DFT results

Within r²SCAN+rVV10, orthorhombic CdP<sub>2</sub>(010) with a tetragonal GdVO<sub>4</sub>(110) overlayer is found to have an interface separation energy of 0.483 J/m^2, a closest atomic contact across the interface of 2.14 angstrom and an interface dipole potential of 0.521 eV.

Mn<sub>3</sub>FeGe<sub>2</sub> [Ibam] was studied in r2SCAN meta-GGA, where its mean atomic volume equals 14.6 Å3/atom.

CaZnOS [P63mc] was studied in G₀W₀@r²SCAN, before the exciton, where its calculated E<sub>g</sub> (G0W0, no excitonic correction) equals 4.56 eV.

Within r²SCAN+rVV10, hexagonal WC(10-11) with an orthorhombic Ni<sub>2</sub>Si(101) overlayer is found to have an interface separation energy of 4.37 J/m^2, a closest atomic contact across the interface of 1.97 angstrom and a Φ(Ni<sub>2</sub>Si) − Φ(WC) of 0.661 eV.

CdBr2 on Mo0.25W0.75Se2 was studied in r²SCAN+rVV10, where its binding energy per unit area equals 12.7 meV Å⁻², its d<sub>int</sub> equals 3.55 angstrom and its interface dipole energy equals -0.0400 eV.

Within r²SCAN+rVV10 with HSE06 band edges, orthorhombic Ta<sub>3</sub>N<sub>5</sub>(110) on a hexagonal GaN(11-20) substrate is found to have a barrier height for holes going from Ta<sub>3</sub>N<sub>5</sub> to GaN of -0.138 eV and a barrier height for electrons going from GaN to Ta<sub>3</sub>N<sub>5</sub> of -1.10 eV.

I4/mmm K2HgO2(001) on P63/mmc WSe2(0001) was studied in r²SCAN+rVV10 with HSE06 band edges, where its barrier height for holes going from K<sub>2</sub>HgO<sub>2</sub> to WSe<sub>2</sub> equals 0.343 eV and its barrier height for electrons going from WSe<sub>2</sub> to K<sub>2</sub>HgO<sub>2</sub> equals 2.21 eV.

monoclinic rubidium tantalate [C2/m] was studied in r2SCAN meta-GGA, where its mean atomic volume equals 16.7 Å3/atom. In the lab, RbTaO3 (C2/m) shows a volume of 16.53 Å³/atom (diffraction).

orthorhombic PtF<sub>4</sub>(010) on a cubic RbF(100) substrate was studied in r²SCAN+rVV10 with HSE06 band edges, where its barrier height for holes going from PtF<sub>4</sub> to RbF equals -1.34 eV and its barrier height for electrons going from RbF to PtF<sub>4</sub> equals -5.78 eV.

Within r²SCAN+rVV10 with HSE06 band edges, Fm-3m KF(100) on Pnma YScO3(100) is found to have a barrier height for holes going from KF to YScO<sub>3</sub> of -3.31 eV and a barrier height for electrons going from YScO<sub>3</sub> to KF of -1.22 eV.

Within HSE06 + spin-orbit coupling, Si0.53125Ge0.46875/Si0.03125Ge0.84375Sn0.125 on Ge(001) is found to have a barrier height for electrons going from Si<sub>0.53125</sub>Ge<sub>0.46875</sub> to Si<sub>0.03125</sub>Ge<sub>0.84375</sub>Sn<sub>0.125</sub> of 0.323 eV, a barrier height for holes going from Si<sub>0.53125</sub>Ge<sub>0.46875</sub> to Si<sub>0.03125</sub>Ge<sub>0.84375</sub>Sn<sub>0.125</sub> of -0.532 eV, a calculated bandgap of Si<sub>0.53125</sub>Ge<sub>0.46875</sub> of 0.646 eV and a calculated bandgap of Si<sub>0.03125</sub>Ge<sub>0.84375</sub>Sn<sub>0.125</sub> of 0.436 eV.

Within r²SCAN+rVV10, I4/mmm Sr3Ti2O7(001) on P-4m2 Si3Ge(110) [diamond structure (100)] is found to have a closest atomic contact across the interface of 1.68 angstrom and an interface dipole potential of -3.86 eV.

Within r²SCAN+rVV10 with HSE06 band edges, P21/m TaSe3(001) on Ia-3 Lu2O3(100) (remark: this method failed a lab check: a barrier's change between two metals on one substrate) is found to have a Schottky barrier to the conduction band of 2.31 eV and a Schottky barrier to the valence band of 3.40 eV.

Within r²SCAN+rVV10 with HSE06 band edges, P42/mnm RuO2(100) on I-42d ZnGeP2(110) (remark: this method failed a lab check: a barrier's change between two metals on one substrate) is found to have a Schottky barrier to the conduction band of 0.953 eV and a Schottky barrier to the valence band of 0.914 eV.

Within r²SCAN with HSE06 band edges, Ag/AlP(110) (remark: this method failed a lab check: a barrier's change between two contacts on one III–V crystal; this method failed a lab check: a barrier's change between two nitrides or other such compounds on Si or Ge) is found to have a Schottky barrier to the conduction band of 0.882 eV and a Schottky barrier to the valence band of 1.38 eV.

Within r2SCAN meta-GGA, Li<sub>2</sub>CaZn<sub>4</sub> [I4/mmm] is found to have a formation enthalpy of -0.23 eV/atom.

Within r2SCAN meta-GGA, BZT (barium zinc tantalum oxide) is found to have a formation enthalpy of -3.11 eV/atom.

A15 Mo<sub>3</sub>Al was studied in r2SCAN meta-GGA, where its net spin moment equals 0.00 μB per atom.

Within r²SCAN+rVV10, cubic Ge(100) with a cubic NbN(100) overlayer (remark: this method failed a lab check: work of separation) is found to have an interface separation energy of 1.49 J/m^2.

Within r²SCAN+rVV10, monoclinic TaAs<sub>2</sub>(100) with a hexagonal Sm(0001) overlayer, lattice match 2 is found to have an interface separation energy of 3.22 J/m^2, a closest atomic contact across the interface of 2.75 angstrom and a Φ(Sm) − Φ(TaAs<sub>2</sub>) of -1.62 eV.

Within r²SCAN+rVV10, tetragonal CuGaSe<sub>2</sub>(101) with a tetragonal BaTiO<sub>3</sub>(110) overlayer, lattice match 2 is found to have an interface separation energy of 0.775 J/m^2, a closest atomic contact across the interface of 1.89 angstrom and an interface dipole potential of -0.976 eV.

Within r²SCAN+rVV10, the TiO2-ended cubic perovskite-type SrTiO<sub>3</sub>(001)–Ag(111) interface is found to have a metal–substrate distance of 2.49 angstrom.

P6/mmm HfB2(10-11) on F-43m ScAuSn(110) was studied in r²SCAN+rVV10, where its closest atomic contact across the interface equals 2.41 angstrom and its interface dipole potential equals 0.0836 eV.

Within r²SCAN+rVV10, hexagonal ZrB<sub>2</sub>(11-20) with a cubic Li(110) overlayer is found to have an interface separation energy of 2.64 J/m^2, a closest atomic contact across the interface of 2.23 angstrom and a Φ(Li) − Φ(ZrB<sub>2</sub>) of -0.845 eV.